Formula  Space group  System  Functional  Remark  Result  experiment
Pt3In7  Im-3m, no. 229  -  GGA-PBEsol  -  average DOS within approximately ±0.4 eV of the Fermi level 0.269 states/eV per atom  -
lutetium nickel borocarbide  I4/mmm, no. 139  neutral interstitial C (C_i), 30-atom supercell, referenced to the pure elements  GGA-PBE  doubtful: it includes the strain energy of another functional's geometry  defect formation energy 2.8 eV  -
Sr3CdF8  Pm-3m, no. 221  substitutional Ca impurity at the Cd site (Ca_Cd), substitution level 1/4  AM05  -  ΔE_sub -5.5 eV  -
alpha-moly disilicide(001)  I4/mmm, no. 139  7.8 Å thick  rVV10  doubtful: it includes the strain energy of another functional's geometry  surface energy γ 2.4 J m-2  -
CuSn3O4  P4mm  Al substituting for Sn (site 3 of 3), 16.7% Al  r²SCAN  -  average DOS within approximately ±0.4 eV of the Fermi level 0.092 states/eV per atom  -
calcite-type cadmium(II) carbonate  -  substitutional B impurity at the C site (B_C), with 25% boron  GGA-PBEsol  doubtful  total spin magnetic moment of the cell 0.440 Bohr magnetons; maximum site-projected spin moment 0.097 Bohr magnetons  -
indium monophosphide(110)  -  8.4 Å thick  PBE0@PBE  -  electron affinity 3.5 eV  electron affinity = 4.4 eV ((110) face, derived from the photoelectric threshold)
BiSb3Se2Te4  Cm, no. 8  -  PET-OMat-S+D3(BJ) (machine-learned potential)  without LO-TO splitting  highest phonon wavenumber at q = 0 (without LO–TO splitting) 175 1/cm  -
Ni6In2BiSb  P2, no. 3  neutral vacant In site (Va_In) (site 1 of 2), supercell of 30 atoms  GGA-PBEsol  -  average DOS within approximately ±0.4 eV of the Fermi level 0.683 states/eV per atom  -
Ga4AsSb3  Cm  (010) surface, 6.4 Å film  HSE06+D3(BJ)  -  electron affinity 4.5 eV  -
germanium(001)  -  12.8-Å-thick slab passivated with hydrogen  GGA-PBEsol  -  calculated lowest direct bandgap 0.868 eV  -
CoCu3Al2  R-3m, no. 166  substitutional Pt impurity at the Cu site (Pt_Cu) (8-fold site), with 16.7% platinum  GGA-PBE  -  average DOS within approximately ±0.4 eV of the Fermi level 0.723 states/eV per atom; spin polarization near the Fermi level -33.00 %; total spin magnetic moment of the cell 1.849 Bohr magnetons; maximum site-projected spin moment 0.881 Bohr magnetons  -
Si5C  I-4m2, no. 119  -  GGA-PBEsol  -  average DOS within approximately ±0.2 eV of the Fermi level 0.065 states/eV per atom  -
AgBiMo2O8  I-4, no. 82  -  rVV10+U  doubtful  reciprocal of the direction-averaged inverse hole effective mass 7.274 m_0  -
Ti4Al2CN  P-3m1  (10-10) surface, 5.2 Å film  GGA-PBE  doubtful: it includes the strain energy of another functional's geometry  surface energy γ 2.4 J m-2  -
iron trigallide  P4_2/mnm, no. 136  substitutional Cu impurity at the Fe site (Cu_Fe), with 12.5% copper  GGA-PBE  doubtful: the moment doesn't fit the electron count, so bands are partly filled on this k-mesh  total spin magnetic moment of the cell 0.783 Bohr magnetons; maximum site-projected spin moment 0.241 Bohr magnetons  -
TaN  P63/mmc  (10-10) surface, 7.7 Å film  GGA-PBEsol  -  avg. NN distance rNN 2.138 angstrom; z_max − z_min of the slab's atomic positions 6.370 angstrom; shortest interatomic distance 2.113 angstrom  -
wurtzite InAs  P63mc  (10-10) surface, 14.9 Å film  PBEsol+D3  -  electron affinity 4.3 eV  InAs (F-43m): electron affinity = 4.9 eV
CdZn2SSe2(010)  Cm, no. 8  4.1 Å thick  HSE06+D3(BJ)  -  valence band maximum below the vacuum level 6.5 eV  -
NiAs-type VP  P63/mmc  -  optB88-vdW  -  mean atomic volume 14 A^3/atom  volume = 13.62 Å³/atom (diffraction)
ordered Mg0.25Zn0.75O  P3m1, no. 156  neutral vacant Mg site (Va_Mg), 32-atom supercell, referenced to the pure elements  GGA-PBE  -  defect formation energy 7.9 eV  -
HfTa2Nb2C5  Cm, no. 8  -  PET-OMAD-S (machine-learned potential)  -  mean atomic volume 11 A^3/atom  -
CuPt-ordered In0.5Ga0.5Sb  -  substitutional Zn impurity at the Ga site (Zn_Ga), substitution level 1/7  GGA-PBEsol  -  ΔE_sub 0.3 eV  -
Al2B3P5(010)  Cm, no. 8  6.8 Å thick  GGA-PBEsol  -  electron affinity 4.8 eV  -
CoPdNiSi6  P3m1, no. 156  substitutional Pt impurity at the Ni site (Pt_Ni), substitution level 1/4  r²SCAN  -  ΔE_sub -0.2 eV  -
theta-Al2O3  C2/m  -  r²SCAN  -  calculated lowest direct bandgap 5.566 eV  Al2O3 (sapphire, R-3c): band gap = 9.0 eV (300 K)
ordered Mg0.25Cd0.5Zn0.25Te0.75S0.25  P1, no. 1  -  GLLB-SC  -  reciprocal of the direction-averaged inverse hole effective mass 0.327 m_0  -
H8AsPF2  Cm  -  r2SCAN+D3(BJ)-ATM  doubtful: it includes the strain energy of another functional's geometry  formation enthalpy -0.5 eV per atom  -
calcium selenate(001)  I4_1/a, no. 88  5.8 Å thick  HSE06@PBE  -  valence band maximum below the vacuum level 8.9 eV  -
CaMn2P2(11-20)  P-3m1, no. 164  5.6 Å thick  r²SCAN  doubtful  electron work function 3.4 eV  -
GaP  I-4m2  neutral P interstitial, under +1.2% of biaxial strain in the (001) plane, 32-atom cell, P-rich  PBE+D3  doubtful: it includes the strain energy of another functional's geometry  defect formation energy 3.6 eV  -
BaNb2V2O11  R-3m, no. 166  neutral interstitial Li (Li_i), supercell of 32 atoms  GGA-PBE  doubtful  total spin magnetic moment of the cell 0.242 Bohr magnetons; maximum site-projected spin moment 0.077 Bohr magnetons  -